Task: estimate the HSE06@PBE result for tetragonal Ca₃BN₃ (space group P4/mmm, tetragonal).
Answer: calculated band gap 1.59 eV

Task: estimate the LDA result for a sheet of BiSc2SbSe2Te4.
Answer: calculated band gap 0.63 eV

Q: What does HSE06@PBE give for Ga2AlAs2Sb (space group I-4m2)?
A: The calculated band gap is 0.80 eV.

Task: estimate the r²SCAN result for GaAl3Sb2As2 (space group Amm2).
Answer: calculated band gap 0.78 eV

Q: What does PBEsol give for the (11-20) surface of LaYO3 (space group P3m1) (5.7 Å film)?
A: The calculated band gap is 2.53 eV.

Experiment gives bulk GeP (C2/m) a band gap of 0.9 eV.
Task: estimate the PBE0@PBE result for an isolated sheet of monoclinic GeP (space group C2/m, monoclinic) (number of layers: 1).
Answer: calculated band gap 2.98 eV

In the lab, bulk MoP (P-6m2) shows a band gap of 0 eV (a metal, no gap).
Task: estimate the r2SCAN+rVV10 result for the (112̄0) surface of hexagonal molybdenum phosphide (MoP) (space group P6̄m2, hexagonal) (9.6 Å slab).
Answer: calculated band gap 0.00 eV

Task: estimate the PBEsol result for rhombohedral tantalum molybdenum nitride (Ta₂MoN₃) (space group R32, rhombohedral).
Answer: calculated band gap 0.00 eV

When Ga2AlN3 (alloy, P63mc) is measured, the band gap is 4.09 eV (film, photoluminescence peak).
Q: What does HSE06@PBE give for orthorhombic gallium aluminum nitride (Ga₂AlN₃) (space group Imm2, orthorhombic)?
A: The calculated band gap is 3.54 eV.

Q: What does PBE0@PBE give for a (0001)-oriented film of SiO₂ (approx. thickness 7 Å, S instead of the outermost O)?
A: The calculated band gap is 4.85 eV.

Q: What does LDA give for orthorhombic PtPdNi₂ intermetallic (space group Pmmm, orthorhombic)?
A: The calculated band gap is 0.00 eV.

Q: What does HSE06 give for a (11-20) film of InGaNAs (about 7 Å thick (on the ordered crystal's own axes), with Sb for the outermost As)?
A: The calculated band gap is 0.46 eV.

In experiments on PtO2 (P-3m1), the band gap is 1.3 eV (film, optical).
Task: estimate the HSE06@PBE result for an isolated sheet of hexagonal platinum oxide (PtO₂) (space group P6₃mc, hexagonal) (2L).
Answer: calculated band gap 3.04 eV

Task: estimate the HSE03 result for monoclinic ordered Hf₀.₅Zr₀.₅O₂ (space group Pc, monoclinic).
Answer: calculated band gap 5.11 eV

Q: What does RPBE give for hexagonal Ti₃Co₃Ge₂Si (space group P6̄, hexagonal)?
A: The calculated band gap is 0.00 eV.

In experiments on MgGeN2 (Pna21), the band gap is 4.28 eV (film, optical transmittance).
Task: estimate the HSE06 result for orthorhombic MgGeN2 (space group Pna21).
Answer: calculated band gap 3.85 eV

Measurements on HfSiO4 (amorphous) find a band gap of 6.0 eV.
Task: estimate the HSE06@PBE result for HfSiO4 (space group Cmmm).
Answer: calculated band gap 3.82 eV

Task: estimate the rev-vdW-DF2 result for hexagonal Nb₂MoCN₂ (112̄0) (space group P6̄m2, hexagonal) (4.4 Å slab).
Answer: calculated band gap 0.00 eV

Q: What does HSE06@PBE give for orthorhombic ordered Ge₀.₅Si₀.₅O₂ (110) (space group C222₁, orthorhombic) (5.1 Å slab)?
A: The calculated band gap is 6.10 eV.

Q: What does r²SCAN give for InGaAl2P4 (space group Pm)?
A: The calculated band gap is 1.62 eV.

Q: What does PBE0@PBE give for an isolated sheet of monoclinic ordered SnS₀.₅Se₁.₅ (space group Pm, monoclinic) (number of layers: 1)?
A: The calculated band gap is 2.13 eV.

Task: estimate the HSE06 result for monoclinic SnGeSi₁₀ (space group Pm, monoclinic).
Answer: calculated band gap 0.82 eV

Q: What does PBEsol give for hexagonal LaNiZn intermetallic (space group P6̄2m, hexagonal)?
A: The calculated band gap is 0.00 eV.

In the lab, bulk PbBr2 (Pnma) shows a band gap of 4.1 eV (8 K, two-photon excitation spectroscopy).
Task: estimate the LDA result for a sheet of PbBr2 (space group R-3m) (1 layer).
Answer: calculated band gap 2.66 eV